PBE run on Ge₃C (#164) finished: density ρ = 5.341 g/cm^3, mean distance to the closest neighbouring atom = 2.156 Å, a-axis length = 3.669 Å, unit-cell parameter c = 12.27 Å, average C-site bond length (4 nearest neighbors) = 2.156 Å
r2SCAN run on Cr (#229) finished: second-order elastic constant C44 = 99.32 GPa, Poisson's ratio (Voigt–Reuss–Hill average) = 0.298, longitudinal wave velocity of the polycrystalline aggregate = 7.745 km s⁻¹, shear sound speed (polycrystalline) = 4.153 km s⁻¹, Debye temperature ΘD from the average sound velocity = 616.9 K; vs experiment: C44 100 GPa (bcc, single crystal, 300 K, adiabatic), Poisson's ratio 0.21 (polycrystal, 295 K), longitudinal speed of sound 6608 m/s (293 K), transverse speed of sound 4.005 km/s (polycrystal, 293 K), Debye temperature 630 K (bcc)
AM05 run on bcc Fe finished: bulk modulus K = 228 GPa; vs experiment: bulk modulus 168 GPa (293 K)
MACE-MPA-0 (machine-learned potential) run on AlMo3 (R-3m) finished: E_form = -0.04 eV/atom
PBEsol run on BaHfSi3O9 (P-6c2) finished: E_form = -3.16 eV/atom
RPBE run on Co₂PbCO (#69) finished: mean density of states in a window of roughly ±0.2 eV centred on EF = 0.485 states/eV per atom, spin polarization near EF = -3.37 %, maximum atom-resolved spin moment = 0.160 μB
PBE run on LiO (P42/mmc) finished: density ρ = 1.780 g/cm^3, mean distance to the closest neighbouring atom = 1.921 Å, a-axis length = 3.344 Å, unit-cell parameter c = 3.829 Å, average Li-site bond length (4 nearest neighbors) = 1.926 Å; vs experiment: LiO (hexagonal, P63/mmc): density 2.31 g/cm³ (298 K)
r2SCAN run on Hf₂N₂O (#164) finished: cell volume per atom = 11.7 Å3/atom
PBEsol run on Co2Pd (P-3m1), -1% biaxial strain in the (0001) plane finished: lowest zone-centre optic mode frequency (negative when imaginary) = 98.76 1/cm
PBEsol run on LaBi (Fm-3m) finished: cell volume per atom = 35.3 Å3/atom
PBEsol run on AgNi₄Er (#216) finished: cell volume per atom = 13.4 Å3/atom
PBE run on Zr₃TaSi₂Ge₂ (#6) finished: average Ta-site bond length (7 nearest neighbors) = 2.758 Å